Q: What does PBE give for Al2N3Y [No. 164]?
A: The harmonic average of the effective mass of holes over crystal directions is 0.425 m_e.

Q: What does PBEsol give for 2H-aluminum nitride (+1% uniaxial strain along [0001]) (remark: without LO-TO splitting)?
A: The maximum zone-center phonon frequency (no LO-TO splitting) is 699 cm⁻¹.
Experiment gives AlN (F-43m) a highest zone-centre phonon of 646 cm⁻¹ (film, infrared spectroscopic ellipsometry).

Task: estimate the PBEsol result for LaPt2Rh2Sm [No. 44] (-1.5% biaxial strain in the (001) plane).
Answer: density of states N(E) averaged over approximately EF ± 0.2 eV 2.076 states/eV per atom, spin polarization P close to the Fermi level 75.32 %, max. atomic spin moment ms 5.395 μ_B, E_strain 5.762 meV per atom and half-trace of the in-plane stress tensor (compression negative) -3.388 GPa

Task: estimate the SevenNet-l3i5 (machine-learned potential) result for Al2O6Zn3 [No. 160].
Answer: elastic modulus C44 49.33 GPa, Hill-averaged Poisson ratio 0.356, longitudinal sound velocity vl (polycrystalline) 7.010 km/s, S-wave velocity of the polycrystalline material 3.316 km/s and Debye temperature from elastic wave velocities 501.1 K

Task: estimate the r²SCAN result for NbC [P63/mmc].
Answer: average volume per atom 13.2 Å^3/atom
As measured, NbC (Fm-3m) has a volume of 11.16 Å³/atom (diffraction).

Task: estimate the PBE result for TiTaW2Co12 [Amm2] (remark: doubtful: it includes the strain energy of another functional's geometry).
Answer: E_form -0.15 eV per atom

Q: What does r²SCAN give for BiNbO6Sr2 [No. 38]?
A: The computed minimum vertical band gap is 1.430 eV.

Task: estimate the PBEsol result for CuOSbSe [No. 160].
Answer: E_form -0.48 eV per atom

Task: estimate the PBEsol result for L10 NiPt [No. 123].
Answer: Drude plasma frequency for light polarized along c 6.812 eV, ρ0λ averaged over transport directions 4.771 10⁻¹⁶ Ω m², bulk resistivity × MFP, basal plane 4.754 10⁻¹⁶ Ω m² and (ρλ)_c 4.805 10⁻¹⁶ Ω m²

Q: What does RPBE give for antiperovskite Co3InN (+2% uniaxial strain along [111])?
A: The average volume per atom is 11.8 Å^3/atom.

Task: estimate the r²SCAN result for hexagonal-diamond germanium [No. 194] (remark: without LO-TO splitting).
Answer: maximum zone-center phonon frequency (no LO-TO splitting) 296 cm⁻¹
As measured, it has a highest zone-centre phonon of 299 cm⁻¹ (4-layer polytype, powder, Raman).

Task: estimate the PET-MAD-S 1.6 (machine-learned potential) result for Lu2AgTl [Fm-3m] (at 1.5 GPa) (remark: without LO-TO splitting).
Answer: maximum zone-center phonon frequency (no LO-TO splitting) 109 cm⁻¹

Task: estimate the SevenNet-0 (machine-learned potential) result for AsOSbZn [No. 129] (at 6 GPa).
Answer: average volume per atom 16.8 Å^3/atom

Task: estimate the LDA result for ordered MgS0.5Te0.5 [No. 156].
Answer: average volume per atom 27.2 Å^3/atom

Task: estimate the PET-OMat-S (machine-learned potential) result for InNa3 [No. 139] (at 6 GPa).
Answer: average volume per atom 22.9 Å^3/atom

Q: What does r²SCAN give for ordered Si0.5Ge2.5N4 [No. 6] (+1.5% uniaxial strain along [001], other dimensions held)?
A: The E_strain is 2.576 meV per atom and the uniaxial stress (tension positive) is 4.984 GPa.

Q: What does PBEsol give for 2H-LiNbS2 (remark: without LO-TO splitting)?
A: The maximum zone-center phonon frequency (no LO-TO splitting) is 469 cm⁻¹.

Q: What does PBEsol give for CuLiO6Ta2 [No. 146]?
A: The E_form is -2.42 eV per atom.

Task: estimate the PET-MAD-S 1.6 (machine-learned potential) result for BeMg2Te6Zn3 [No. 156].
Answer: E_form -0.70 eV per atom

Task: estimate the SevenNet-l3i5 (machine-learned potential) result for alpha-Ti [P63/mmc].
Answer: average volume per atom 17.4 Å^3/atom
Experimentally, it has a volume of 17.64 Å³/atom (diffraction).

Task: estimate the PBE result for TiNb3 [P2/m] (remark: doubtful).
Answer: ⟨vF⟩ 3.290 10⁵ m/s

Q: What does PBE give for LuBiAl2O6 [R3] (+1.2% biaxial strain in the (0001) plane)?
A: The computed minimum vertical band gap is 2.969 eV.

Task: estimate the LDA result for Ge3Si5 [P3m1] (-1.5% biaxial strain in the (0001) plane) (remark: without LO-TO splitting).
Answer: maximum zone-center phonon frequency (no LO-TO splitting) 501 cm⁻¹

Q: What does PBEsol give for BiNa3O4 [No. 65] (remark: doubtful)?
A: The computed E_gap is 0.80 eV.
As measured, BiNa3O4 (monoclinic, P2/c) has a band gap of 2.61 eV (powder).